First-principles data

Crystal, Symmetry, Case, Theory, Volume [Å³/atom], measured
cubic GeOs, P213, -, TM, 14.4, -
hexagonal cupric sulfide, P63mc, "biaxial ε∥ = +1.2%, (0001) plane", r2SCAN+D3(BJ)-ATM, 17.2, unstrained CuS (P63/mmc): volume = 17.01 Å³/atom (diffraction)
hexagonal CuInTi, P63/mmc, -, MACE-MPA-0 (machine-learned potential), 16.8, -
Cs2TlInBr4, P2/m, -, HSE06, 43.6, -